DFT results

We ran PBE on BeO (beryllium oxide) (space group P4$_{2}$/mnm, no. 136) (biaxially strained by +2% in the (001) plane) (remark: without LO-TO splitting) and found that its highest phonon wavenumber at q = 0 (without LO–TO splitting) is 943 cm⁻¹. Experimentally, unstrained BeO (bromellite, P63mc) has a highest zone-centre phonon of 1097 cm⁻¹ (Raman).
When Ge2SiC3 (space group Cm) is calculated with PBEsol, the volume per atom is 13 Å3/atom.
When low quartz (silica) (+2% [1$\bar{1}$00] uniaxial strain) is calculated with HSE06, the calculated direct band gap is 7.747 eV. In the lab, unstrained SiO2 (P42/mnm) shows an optical gap of 8.75 eV (single crystal, 290 K, optical absorption threshold).
We ran HSE06@PBE on ordered Sn$_{1.5}$GeSi$_{0.5}$N$_{4}$ (space group Pm, no. 6) and found that its calculated direct band gap is 2.342 eV.
We ran MACE-MPA-0+D3(BJ) (machine-learned potential) on Sr2HfZrO6 (space group I4/m) (-3% biaxial strain in the (110) plane, other dimensions held) and found that its total energy per atom referenced to zero strain is 35.44 meV/atom and its mean in-plane stress σ$_{∥}$ (positive = tensile) is -14.69 GPa.
When CoPtGe$_{2}$Si$_{2}$ (space group R$\bar{3}$m, no. 166) is calculated with PBEsol, the D$_{calc}$ is 8.324 g/cm³, the ⟨d$_{NN}$⟩ is 2.370 Å, the unit-cell parameter a is 3.946 Å, the cell length c is 20.22 Å and the mean bond length between the Pt site and its 8 nearest neighbours is 2.553 Å.
We ran LDA on Fe$_{3}$NiO$_{4}$ (space group Pmmm, no. 47) (biaxially strained by +1% in the (001) plane) and found that its largest atomic spin magnetic moment is 3.641 Bohr magnetons.
We ran SCAN on a two-dimensional (2D) nanosheet of SnSe$_{2}$ (tin diselenide) (isotropic in-plane strain of +3%) and found that its calculated energy band gap is 1.2 eV.
When BiTeCl (bismuth tellurochloride) (space group P6$_{3}$mc, no. 186) (under biaxial strain of +4.5% in the (0001) plane, other dimensions fixed) is calculated with HSE06@PBE, the calculated direct band gap is 1.557 eV. Experimentally, unstrained BiTeCl (polar hexagonal layered, P63mc) has a band gap of 0.7 eV (optical spectroscopy).
We ran PBE0 on HfSnSSe$_{3}$ (space group P3m1, no. 156) (under biaxial strain of +2% in the (0001) plane, other dimensions fixed) and found that its calculated energy band gap is 1.9 eV.
When ScAlBi$_{2}$ (space group R$\bar{3}$m, no. 166) is calculated with PW91, the calculated energy band gap is 0.0 eV.
When Fe2IrPd (space group P4/mmm) (+1.6% biaxial strain in the (001) plane, other dimensions held) is calculated with r2SCAN (remark: doubtful: the average over energy may be far from the value at the Fermi level itself, and can even change the other way), the electronic DOS in a window of about ±0.4 eV centered on the Fermi energy is 0.570 states/eV per atom.
We ran LDA on ZrHfInC (space group P$\bar{6}$m2, no. 187) (remark: doubtful: it includes the strain energy of another functional's geometry) and found that its formation enthalpy is -0.8 eV/atom.
When Na$_{2}$HCl (space group R$\bar{3}$m, no. 166) (biaxially strained by +3% in the (0001) plane) is calculated with PBE+D2, the total energy per atom referenced to zero strain is 4.821 meV/atom and the mean in-plane stress σ$_{∥}$ (positive = tensile) is 1.393 GPa.
We ran PET-MAD-S 1.6 (machine-learned potential) on Cs2AgBiSb2 (space group P-4m2) and found that its volume per atom is 40 Å3/atom.
We ran PBEsol on TlBiS2 (space group R-3m) (-1.2% uniaxial strain along [11-20]) and found that its total energy per atom referenced to zero strain is 0.690 meV/atom and its stress along the uniaxial loading direction (positive for tension) is -0.680 GPa.